Simulation summary

compound; space group; system; experimental value; theory; remark; result
gamma-gallium selenide; R3m; shear strain of +1.5% between the [112̄0] and [11̄00] directions; unstrained GaSe (R3m): band gap = 2.0 eV; rVV10; -; calculated smallest direct gap 0.305 eV
3C-SiC; F-43m; +0.75% shear strain between [110] and [001]; -; Tersoff (force field); -; "energy relative to the unstrained cell 0.378 meV/atom; shear stress 1.650 GPa"
AcAs₄K₂LaLi₄; C2/m; (001) in-plane biaxial strain of +1%, no out-of-plane cell relaxation; -; DFT (PBEsol); -; "energy relative to the unstrained cell 1.143 meV/atom; mean in-plane stress, positive in tension 0.727 GPa"
ordered Cs₀.₅Rb₀.₅Br; P4/mmm; -; -; r2SCAN meta-GGA; without LO-TO splitting; top optical phonon 96 cm-1
Co₄Ga₃Ge; P4/mmm; -; -; r²SCAN+rVV10; -; energy of formation -0.15 eV/atom
AlNi₂W; P6₃/mmc; -; -; SCAN; -; density of states within about 0.2 eV of the Fermi level 0.673 states/eV per atom
AgCuGa₄; P4/mmm; -; -; DFT (PBEsol); -; calculated band gap 0.00 eV
IrLiSe₂; P3̄m1; -; -; DFT (PBEsol); -; mean electron mass 0.29 m_e
vacancy-ordered double perovskite cesium zirconium bromide; -; -; -; TM; doubtful; hole mass (harmonic mean over directions) 1.225 m_e
Ag4TiTe4; I-42m; -; -; BLYP; -; lowest optical phonon at the zone centre (negative if imaginary) 23.06 cm⁻¹
BaY; Cmmm; -; -; DFT (PBEsol); -; "density of states within about 0.2 eV of the Fermi level 1.825 states/eV per atom; mean Fermi velocity 2.132 10⁵ m/s; Drude plasma energy (mean over directions) 2.935 eV; resistivity times mean free path, ρλ (mean over directions) 16.06 10⁻¹⁶ Ω m²"
OSb₂Sr₄; I4mm; -1.2% (001) biaxial strain; -; r2SCAN meta-GGA; -; volume 30.3 Å³/atom
Pb₂SrTe₃; P3̄m1; -; -; DFT (PBEsol); -; "hole mass (harmonic mean over directions) 0.231 m_e; shear modulus (Hill average) 23.49 GPa; Young's modulus (Hill average) 59.27 GPa; elastic constant C11 70.83 GPa; elastic constant C12 19.61 GPa"
F₆HfV; Fm3̄m; -; -; DFT-LDA; -; net moment 0.38 μB/atom
At₂CsFr; P4/mmm; -; -; SCAN0; -; calculated smallest direct gap 4.543 eV
Ag₂Hf; P4/nmm; pressurized to 7.5 GPa; -; DFT (PBEsol); -; volume 17.4 Å³/atom
HfAuAl; F-43m; -; -; PBE0; -; calculated band gap 1.92 eV
Ag3CuIn2; Pm; -; -; vdW-DF3-opt2; doubtful; density of states within about 0.4 eV of the Fermi level 0.261 states/eV per atom
ordered Rb₀.₅Cs₀.₅YSe₂; P6̄m2; -; -; r2SCAN meta-GGA; -; static permittivity 11.2
InAl3As2Sb2; R3m; -1.5% biaxial strain in the (0001) plane; -; PET-OMAD-S (machine-learned potential); -; "energy relative to the unstrained cell 4.474 meV/atom; mean in-plane stress, positive in tension -1.782 GPa"
AgMo₆Ru; Pm3̄; -; -; DFT (PBEsol); -; bulk modulus 263 GPa
ZrGeO4; Cmmm; -1.5% biaxial strain in the (001) plane; -; DFT (PBEsol); -; static permittivity 23.9
AtBa₂ClH₂; P4mm; -; -; r2SCAN meta-GGA; -; "density 5.078 g/cm³; mean distance to the nearest neighbour 2.906 Å; mean distance from At to its 14 nearest neighbours 3.980 Å; mean distance from Cl to its 14 nearest neighbours 3.680 Å"
ordered Ta₀.₇₅Nb₀.₂₅VAl; Pmm2; -; -; DFT-LDA; -; calculated band gap 0.00 eV
S₂SnSr; P4/mmm; -; -; PET-OMAD-S (machine-learned potential); -; bulk modulus 52 GPa
Cu₂Si; Cmcm; -; -; PET-MAD-S 1.6 (machine-learned potential); -; "shear modulus (Hill average) 30.81 GPa; Young's modulus (Hill average) 85.81 GPa; energy relative to the P-62m structure 18.53 meV/atom; Poisson's ratio (Hill average) 0.393; longitudinal speed of sound in a polycrystal 4.913 km/s; transverse speed of sound in a polycrystal 2.066 km/s"
ordered VW₀.₅Mo₀.₅; Fm3̄m; pressurized to 6 GPa; -; DFT (PBEsol); -; lowest optical phonon at the zone centre (negative if imaginary) 203.6 cm⁻¹
ordered GeS₀.₅Te₀.₅; Cm; -; -; DFT (PBEsol); without LO-TO splitting; top optical phonon 207 cm-1
C₂Li₂MgO₆; R3̄m; -; -; PBEsol0; -; calculated band gap 5.98 eV
CdO₆TeTi; P312; -; -; DFT (PBEsol); -; "elastic constant C33 132.6 GPa; elastic constant C44 33.98 GPa; Poisson's ratio (Hill average) 0.330; longitudinal speed of sound in a polycrystal 5.670 km/s; transverse speed of sound in a polycrystal 2.855 km/s; elastic Debye temperature 413.1 K"
TiCoBi; F-43m; -; -; RPA@r²SCAN; -; energy of formation -0.35 eV/atom
CoCrFeSi; F4̄3m; -; -; r2SCAN meta-GGA; -; "density of states within about 0.2 eV of the Fermi level 0.524 states/eV per atom; mean Fermi velocity 1.886 10⁵ m/s; spin polarisation near the Fermi level 99.82 %; largest spin moment on one atom 1.813 μB"